| Formula | Space group | System | Method | Remark | Result | lab value |
|---|---|---|---|---|---|---|
| Au₂S | Pn-3m, no. 224 | (221)-oriented surface | DFT (r2SCAN) | - | surface energy 0.56 J/m² | - |
| KAu₅Ga₈ | P-3m1, no. 164 | - | DFT (r2SCAN) | - | volume 21.3 Å³ per atom | - |
| LaAuIn₄ | Cmcm, no. 63 | - | DFT (r2SCAN) | - | shear modulus 21 GPa; Young's modulus 58 GPa | - |
| FeCrO₃ | Pna2₁, no. 33 | - | hybrid DFT (HSE06) | without scattering by spins | lattice thermal conductivity along a at 300 K by the Boltzmann equation in HSE06 13.11 W/(m K); lattice thermal conductivity along b at 300 K by the Boltzmann equation in HSE06 11.03 W/(m K); lattice thermal conductivity along c at 300 K by the Boltzmann equation in HSE06 7.21 W/(m K); mean lattice thermal conductivity with one isotope of each element at 300 K by the Boltzmann equation in HSE06 10.56 W/(m K); lattice thermal conductivity in its best direction at 300 K by the Boltzmann equation in HSE06 13.11 W/(m K) | - |
| AuCd-type MoIr | - | - | G₀W₀@r²SCAN | - | lifetime of electrons at 2 eV by G0W0 10.7 fs; inelastic mean free path of electrons at 2 eV by G0W0 4.2 nm; inelastic mean free path of electrons at 5 eV by G0W0 1.7 nm; lifetime of holes at 2 eV by G0W0 7.2 fs; inelastic mean free path of holes at 2 eV by G0W0 2.7 nm | - |
| K₂Ba₂Bi₂WTeO₁₂ | P2/m, no. 10 | - | DFT (r2SCAN) | - | density 6.95 g/cm³; cohesive energy 4.79 eV/atom | - |
| Sr₂Ir | Fm-3m, no. 225 | (211)-oriented surface | DFT (r2SCAN) | - | work function 2.47 eV | - |
| LiMnIr₆ | Pmmm, no. 47 | - | DFT (r2SCAN) | - | volume 13.7 Å³ per atom | - |
| HfTi4W3 | R-3m | - | DFT (r2SCAN) | the magnetic order is undecided | magnetic moment 0.15 μB per atom | - |
| Rb₂HfO₃ | P2₁, no. 4 | - | r²SCAN0 | - | static dielectric constant 7.0 | - |
| Na₂BiSbSe₄ | P2₁/c, no. 14 | - | G₀W₀@r²SCAN (with r²SCAN's spin-orbit coupling added) | - | theoretical least direct gap by G0W0 with spin-orbit coupling 1.51 eV; theoretical excess of the least direct gap over the band gap by G0W0 with spin-orbit coupling 0.10 eV | - |
| Pt₂SnO₆ | C2/m, no. 12 | - | hybrid DFT (HSE06) | - | theoretical least direct gap 1.85 eV; density 8.48 g/cm³; energy above competing phases 36 meV/atom | - |
| Li₃LuAt₆ | C2/m, no. 12 | - | DD-r²SCANH with spin-orbit coupling | - | theoretical band gap 3.48 eV | - |
| B1 MgSe | - | - | DFT (r2SCAN) | - | bulk modulus 66 GPa | bulk modulus 62.8 GPa (powder, energy-dispersive X-ray diffraction under pressure) |
| orthorhombic MnCoGe | - | - | DFT (PBEsol) | - | formation energy -0.18 eV per atom | - |
| Cu₃Mg₂SbO₆ | R-3c, no. 167 | - | hybrid DFT (HSE06) | - | theoretical band gap 2.50 eV | - |